r²SCAN predicts that cubic Ba₂IrPtSe₆ (Fm3̄m) (2 GPa) has an a-axis length of 10.01 Å, a mass density of 7.521 g/cc, a mean nearest-neighbour (NN) spacing of 2.705 Å, a d_min(Pt–first shell) of 2.511 Å, a d_max from Pt to its first coordination shell of 2.511 Å and a volume change of -2.572 %.
r²SCAN gives rhombohedral MgZnPbCrO₆ (R3) a formation energy per atom of -1.75 eV/atom.
PET-OMAD-S (machine-learned potential) predicts that cubic AuSb₂ (Fm3̄m) (at the lattice parameters of AuAl₂) (remark: without LO-TO splitting) has a highest-frequency Γ mode without LO–TO splitting of 210 1/cm.
LDA gives Mg3BN3 (P4/mmm) an average volume per atom of 10.3 Å³ per atom. When Mg3BN3 (P63/mmc) is measured, the volume is 12.46 Å³/atom (diffraction).
r²SCAN predicts that monoclinic Pb₂HgS₂Cl₂ (C2/m) ((001) biaxial strain, ε∥ = +3%, ε⊥ = 0) has a computed Eg (direct) of 2.559 eV.
r²SCAN predicts that tetragonal ordered Hg₀.₈Zn₀.₂Se₀.₂Te₀.₈ (I4̄m2) has an average volume per atom of 32.9 Å³ per atom.
AM05 gives trigonal Ca₃SeTe₂ (P3̄m1) a bulk modulus of 42 GPa.
HISS predicts that orthorhombic Zr₃Se (Cmcm) has a D(E) averaged from about 0.2 eV below to about 0.2 eV above EF of 0.340 states/eV per atom.
PBEsol+DMFT gives trigonal LaMnSbO₆ (P312) ((0001) biaxial strain, ε∥ = +2%, ε⊥ = 0) a largest long-lived d-shell local moment in the paramagnetic state of 2.997 μ_B and a maximum instantaneous local moment of a d shell of 3.194 μ_B.
GGA-PBEsol gives orthorhombic MgHg₂Be₂Te₅ (Imm2) an average volume per atom of 29.0 Å³ per atom.
GGA-PBEsol gives rhombohedral In₄BP₂As₃ (R3m) a formation energy per atom of 0.01 eV/atom.
LDA predicts that MgBiF6 (C2/m) has an average volume per atom of 12.4 Å³ per atom.